We ran vdW-DF3-opt2 on millerite (NiS) in R3m and found that its volume is 13.6 Å³/atom. In the lab, NiS (R3m) shows a volume of 14.02 Å³/atom (diffraction).

We ran DFT-PBE on fluorite-type lanthanum dihydride and found that its volume is 15.1 Å³/atom. In experiments on it, the volume is 15.00 Å³/atom (diffraction).

We ran optB88-vdW on MnPSe₃ (manganese selenophosphate) in R3̄, rhombohedral and found that its volume is 23.6 Å³/atom.

When PtCu₃ in Pm3̄m, cubic is calculated with DFT-r2SCAN, the volume is 12.5 Å³/atom.

When RhGa₃ in P4₂/mnm, tetragonal is calculated with HSEsol, the volume is 16.8 Å³/atom. Measurements on RhGa3 (Cmc21) find a volume of 15.56 Å³/atom (diffraction).

We ran RPBE on A15 Ti3Ir in Pm-3n and found that its volume is 16.1 Å³/atom. As measured, Ti3Ir (Pm-3n) has a volume of 15.71 Å³/atom (diffraction).

When danburite (CaSi₂B₂O₈) is calculated with revPBE+D3, the volume is 10.6 Å³/atom. Experimentally, it has a volume of 10.46 Å³/atom (diffraction).

When ThSi2-type barium digermanide in I4₁/amd, tetragonal is calculated with HSEsol, the volume is 27.2 Å³/atom. When it is measured, the volume is 27.76 Å³/atom (diffraction).

When kagome Fe3Sn2 in R-3m is calculated with PBE0, the volume is 17.3 Å³/atom.

When Tb₄GaSbS₉ in Aea2, orthorhombic is calculated with r2SCAN+rVV10, the volume is 21.8 Å³/atom. When it is measured, the volume is 21.94 Å³/atom (293 K, diffraction).

We ran rVV10 on rock-salt PbSe in Fm-3m and found that its volume is 30.5 Å³/atom. Measurements on PbSe (Fm-3m) find a volume of 28.67 Å³/atom (298 K, diffraction).

We ran DFT-HSE06 on Li₄GeS₄ (lithium orthothiogermanate) in Pnma, orthorhombic and found that its volume is 18.5 Å³/atom. In the lab, it shows a volume of 18.59 Å³/atom (diffraction).

We ran r2SCAN+rVV10 on TiCl₄ (titanic chloride) in P2₁/c, monoclinic and found that its volume is 28.7 Å³/atom. When it is measured, the volume is 29.62 Å³/atom (150 K, diffraction).

When Bi12TiO20 in I23 is calculated with PBE0, the volume is 16.2 Å³/atom. Measurements on it find a volume of 16.09 Å³/atom (293 K, diffraction).

We ran DFT (LDA) on 2H-tungsten(IV) selenide and found that its volume is 19.5 Å³/atom. In experiments on WSe2 (P63/mmc), the volume is 20.15 Å³/atom (diffraction).

We ran r2SCANh on CeIn₃ in Pm3̄m, cubic and found that its volume is 26.2 Å³/atom. Experimentally, it has a volume of 25.80 Å³/atom (diffraction).

We ran rVV10 on CaB₃O₃(OH)₅·4H₂O in P2₁/c, monoclinic and found that its volume is 8.3 Å³/atom.

When niobium tin carbide MAX phase in P6₃/mmc, hexagonal is calculated with B3LYP, the volume is 16.2 Å³/atom.

When B1 chromium(III) nitride is calculated with optB86b-vdW, the volume is 8.6 Å³/atom. Experiment gives it a volume of 8.92 Å³/atom (diffraction).

When gamma-lithium metaaluminate is calculated with RPBE, the volume is 11.1 Å³/atom. As measured, LiAlO2 (P41212) has a volume of 10.52 Å³/atom (diffraction).

When NaSi3BO8 in P-1 is calculated with optB88-vdW, the volume is 11.4 Å³/atom. As measured, it has a volume of 11.33 Å³/atom (diffraction).

When CTGS (calcium tantalum gallium silicate) is calculated with revPBE, the volume is 13.1 Å³/atom. Experiment gives it a volume of 12.34 Å³/atom (293 K, diffraction).

When NiCO3 in R-3c is calculated with r2SCAN+D3 (remark: D3 may have made this false), the volume is 8.8 Å³/atom. Experimentally, NiCO3 (R-3c) has a volume of 9.05 Å³/atom (diffraction).

When rock-salt magnesium monosulfide in Fm3̄m, cubic is calculated with BEEF-vdW, the volume is 18.1 Å³/atom. Measurements on MgS (Fm-3m) find a volume of 17.61 Å³/atom (diffraction).

When rhombohedral perovskite caesium germanium bromide is calculated with DFT-r2SCAN, the volume is 36.7 Å³/atom.

When pyrite-type nickel disulphide is calculated with MACE-MPA-0 (a learned potential that was trained on PBE), at its own relaxed structure and not DFT's, the volume is 14.7 Å³/atom. Measurements on it find a volume of 15.32 Å³/atom (295 K, diffraction).

We ran DFT-HSE06 on AgNbO3 in Pbcm and found that its volume is 12.3 Å³/atom. Measurements on it find a volume of 12.15 Å³/atom (292 K, diffraction).

When body-centered tetragonal indium metal is calculated with r2SCAN+rVV10, the volume is 25.6 Å³/atom. Measurements on In (I4/mmm) find a volume of 25.49 Å³/atom (diffraction).

We ran optB88-vdW on orthorhombic osmium diboride and found that its volume is 9.3 Å³/atom. Experiment gives OsB2 (Pmmn) a volume of 9.14 Å³/atom (diffraction).

When AlTi₄N₃ MAX phase is calculated with r2SCAN, at 300 K with vibrations, the volume is 11.4 Å³/atom. In experiments on it, the volume is 11.33 Å³/atom (diffraction).

We ran HSE06+D3 on CaNb2O6 in Pbcn and found that its volume is 12.2 Å³/atom. Experiment gives it a volume of 12.41 Å³/atom (diffraction).

When Ba₃Cr₂O₈ (barium chromate(V)) in R3̄m, rhombohedral is calculated with revPBE+D3, the volume is 15.8 Å³/atom. In the lab, it shows a volume of 15.68 Å³/atom (296 K, diffraction).